DFT results

monoclinic HfO6RuSr2 (C2/m, no. 12); GGA-PBEsol; calculated energy band gap 0.0 eV
tetragonal WO3 (P4/ncc); GGA-PBE; lattice parameter a 5.340 Å; lattice parameter c 7.969 Å; calculated density 6.775 g/cm³; mean nearest-neighbour (NN) spacing 1.842 Å [lab value: a = 5.288, c = 7.863 Å (diffraction); WO3 (P21/c): density 7.16 g/cm³ (specific gravity)]
orthorhombic GeS2 (Ibam, no. 72); rVV10; direction-averaged hole mass mh (harmonic mean) 1.654 m_e
L12 Fe3Pt (Pm-3m, no. 221); revPBE; density of states within about 0.2 eV of the Fermi energy 1.109 states/eV per atom; mean carrier speed at the Fermi energy 3.074 10⁵ m/s; spin polarisation in the vicinity of the Fermi level -70.16 %; max. atomic spin moment ms 2.841 Bohr magnetons [lab value: ordered moment 2.7 μB (Cu3Au type, for Fe, 4.2 K, atomically ordered)]
Ta4WC5 (R-3m); PET-OMat-S (machine-learned potential); formation energy from the elements -0.5 eV per atom
rutile F2Ni (P42/mnm, no. 136), +1.6% biaxial strain in the (001) plane; PBEsol+U; lowest q = 0 optical phonon frequency ν_opt (minus sign if imaginary) 60.43 cm^-1
rhombohedral CoNi2Ru (R-3m, no. 166); PET-OMat-S (machine-learned potential); average volume per atom 12 Å³/atom
orthorhombic O3SiZn (Imm2, no. 44), -2.4% biaxial strain in the (100) plane; GGA-PBEsol; average volume per atom 8 Å³/atom [lab value: unstrained O3SiZn (C2/c): volume 11.05 Å³/atom (diffraction)]
orthorhombic ordered Hf0.5Zr0.5O2 (Pmmn, no. 59), -0.8% biaxial strain in the (001) plane; GGA-PBE; direction-averaged hole mass mh (harmonic mean) 1.248 m_e; strain energy Es 2.742 meV per atom; average of the two in-plane principal stresses (tension taken as positive) -4.497 GPa
trigonal CoNi2Si6 (P-3m1, no. 164), +0.75% biaxial strain in the (0001) plane; GGA-PBE; average volume per atom 13 Å³/atom
rhombohedral Ni3Ru2Si8Ta2 (R3m, no. 160), +1.5% biaxial strain in the (0001) plane; GGA-PBEsol; average volume per atom 15 Å³/atom
tetragonal Al2BaHfO6 (P4/mmm, no. 123), at 5 GPa; GGA-PBEsol; conduction-band effective mass 0.51 m_e
AgAl5Se8 (F-43m), -1.5% biaxial strain in the (001) plane; PBE+D3; calculated minimum direct energy gap 0.461 eV
cubic ordered Ni2Si0.5Ge0.5O4 (F-43m, no. 216), -4.5% biaxial strain in the (001) plane; GGA-PBE; magnetic moment per atom 0.6 μ_B/atom
trigonal STeW (P3m1, no. 156), on the lattice of HfSTe; LDA (VWN) (remark: doubtful); density of states within about 0.2 eV of the Fermi energy 0.531 states/eV per atom
cubic MoO6Sr2V (Fm-3m, no. 225); LDA (remark: not the ground state; doubtful); density of states within about 0.2 eV of the Fermi energy 0.351 states/eV per atom